How well do first-principles methods describe KScF4 (C2/m)?

Volume. Calculations give 16.71 Å³/atom with r²SCAN. Experiment gives 16.71 Å³/atom (293 K, diffraction).